* Ag2Cu4Al (space group R3m), (11-20) surface, 4.1 Å film: optB88-vdW theoretical energy band gap 0.00 eV
* Fe$_{2}$Ni$_{3}$Cu (space group P4/mmm, #123), (110) face, 3.5 Å thick layer: N12 theoretical energy band gap 0.00 eV
* MgY2HfO6 (space group P21/c), (010) surface, 11.3 Å film: r2SCAN theoretical energy band gap 3.84 eV
* Ag$_{3}$CuAl$_{2}$ (space group P4mm, #99), (110) face, 4.3 Å thick layer: HSEsol theoretical energy band gap 0.00 eV
* GaTaO4 (space group I41md), (110) surface, 11.6 Å film: HSE06 theoretical energy band gap 4.44 eV [lab value: bulk GaTaO4 (P2/c): band gap 4.61 eV (powder, diffuse reflectance)]
* Hg$_{2}$SeTe (space group I$\bar{4}$2d, #122), (110) face, 4.5 Å thick layer: HSE06 theoretical energy band gap 1.91 eV
* ScAlGe (space group P4/nmm, #129), (100) face, 11.6 Å thick layer: PBEsol theoretical energy band gap 0.00 eV
* InGaSe$_{2}$ (space group C2/m, #12): HSE06+D3 theoretical energy band gap 1.52 eV
* Rh4Zn3Sb (space group I4/mmm), (100) surface, 6.5 Å film: PBEsol theoretical energy band gap 0.00 eV
* Zr$_{3}$Nb$_{2}$N$_{5}$ (space group C2/m, #12), (110) face, 12.0 Å thick layer: HSE12 theoretical energy band gap 0.00 eV
* ZrGe$_{2}$O$_{6}$ (space group P$\bar{3}$1m, #162), (10$\bar{1}$1) face, 12.4 Å thick layer: r2SCAN theoretical energy band gap 3.76 eV
* Ta$_{3}$Ru$_{2}$Al (space group P4/mmm, #123), (110) face, 6.3 Å thick layer: r2SCAN theoretical energy band gap 0.00 eV